First-principles data

Experiment gives FeO (Fm-3m) an ordered moment of 4.03 μB (for Fe, for the composition Fe₀.₉₉O, at 8 K, by neutron diffraction, on a powder). FeO (space group I-4m2) (under 6 GPa) was studied in DFT (LDA) (remark: doubtful), where its largest single-site spin moment (m_max) equals 1.302 Bohr magnetons.
Al2ZnO4 spinel (under biaxial strain of -1.2% in the (001) plane) was studied in DFT (r2SCAN), where its conduction-band effective mass equals 0.37 m0.
fluorite-type NiSi2 (under biaxial strain of -0.8% in the (110) plane) was studied in DFT (PBEsol), where its density of states within about 0.2 eV of the Fermi energy equals 0.293 states/eV per atom, its mean Fermi speed equals 6.551 10⁵ m/s, its strain energy Es equals 1.260 meV atom⁻¹ and its average in-plane stress (tensile positive) equals -2.068 GPa.
Measurements on unstrained SiC (P63mc) find a volume of 10.34 Å³/atom (diffraction). Within DFT (PBEsol), wurtzite SiC (uniaxially strained by -1% along [11-20]) is found to have an average volume per atom of 10 Å³/atom.
Within DFT (r2SCAN), tetragonal RuSrO3 (space group I4/mcm) (under biaxial strain of -3% in the (001) plane) (remark: doubtful) is found to have a strain energy Es of 23.48 meV atom⁻¹.
Within DFT (PBEsol), TaZrHf2Si4 (space group Pmmm) (under 12 GPa) is found to have a density of states within about 0.2 eV of the Fermi energy of 0.487 states/eV per atom.
Within SCAN, Ni2CoRuSi8 (space group P2/m) (remark: doubtful: it includes the strain energy of another functional's geometry) is found to have a ΔEf of -0.4 eV/atom.
Within DFT (PBE), AgLiBrI (space group R3m) is found to have a conduction-band effective mass of 0.26 m0.
InGaB2N4 (space group P4/mmm) was studied in DFT (PBEsol), where its density ρ equals 6.018 g/cc, its mean nearest-neighbour distance equals 1.827 Å, its a equals 2.968 Å, its c-axis lattice parameter equals 8.213 Å and its B-site bond length averaged over the 6 nearest neighbours equals 2.093 Å.
Within PET-OMAD-S (machine-learned potential), PdLi2Br4 (space group P4/mmm) (remark: without LO-TO splitting) is found to have a highest Γ-point phonon frequency of 278 cm⁻¹.
Within SevenNet-l3i5 (machine-learned potential), Ga2ZnIr2 (space group I4/mmm) is found to have a ΔEf of -0.1 eV/atom.
CuPt-ordered AlInP2 (space group R3m) (under biaxial strain of -4.5% in the (0001) plane) was studied in DFT (PBE), where its a equals 3.868 Å, its c-axis lattice parameter equals 20.40 Å, its density ρ equals 3.841 g/cc, its mean nearest-neighbour distance equals 2.393 Å, its d_min(P–first shell) equals 2.360 Å and its longest center-to-vertex distance in the P coordination polyhedron equals 2.562 Å.
Within DFT (r2SCAN), double perovskite Pb2MgTeO6 (space group Fm-3m) (+1.5% biaxial strain in (001), no Poisson relaxation) (remark: doubtful) is found to have a hole effective mass (harmonic mean over directions) of 1.552 m0.
Measurements on CdSiAs2 (chalcopyrite, I-42d) find a band gap of 1.6 eV (298 K). Within DFT (PBEsol), CdSiAs2 (space group R3m) is found to have a calculated band-gap energy of 0.0 eV.
Within SevenNet-0 (machine-learned potential), HfZrCSe (space group R3m) (-2.4% biaxial strain in the (0001) plane) is found to have an average volume per atom of 16 Å³/atom.
Within DFT (r2SCAN), Mn7CoO12 (space group R-3) is found to have a largest single-site spin moment (m_max) of 3.830 Bohr magnetons.
Si3CSn2 (space group P3m1) (under biaxial strain of +1.5% in the (0001) plane) was studied in rev-vdW-DF2, where its calculated band-gap energy equals 0.0 eV.
ZnCa2Cl6 (space group C2/m) was studied in optB88-vdW, where its hole effective mass (harmonic mean over directions) equals 1.076 m0.
BiNaK2F6 (space group P4/mmm) was studied in PBE+D4, where its calculated band-gap energy equals 3.3 eV.
Within MACE-MPA-0 (machine-learned potential), Zn2CdMg2S5 (space group R3m) is found to have a B0 of 59 GPa.
AuCu (space group Pm-3m) was studied in DFT (PBEsol), where its density of states within about 0.2 eV of the Fermi energy equals 0.289 states/eV per atom and its mean Fermi speed equals 12.43 10⁵ m/s.
Within DFT (PBE), Ti2CN (space group P4/mmm) (under biaxial strain of +1.5% in the (100) plane) is found to have a c-axis lattice parameter of 4.353 Å, a density ρ of 5.014 g/cc, a mean nearest-neighbour distance of 2.152 Å, a d_min(Ti–first shell) of 2.152 Å, a longest center-to-vertex distance in the Ti coordination polyhedron of 2.176 Å and a (100) out-of-plane strain of -0.783 %.
CuC2N2Se2 (space group P-1) (same cell size and shape as CuC2N2S2) was studied in PBE+D3(BJ), where its density of states within about 0.2 eV of the Fermi energy equals 0.289 states/eV per atom, its spin polarization near the Fermi level equals -25.53 % and its largest single-site spin moment (m_max) equals 0.375 Bohr magnetons.
ZnSiPSb (space group Pmm2) was studied in DFT (PBE), where its ΔEf equals -0.1 eV/atom.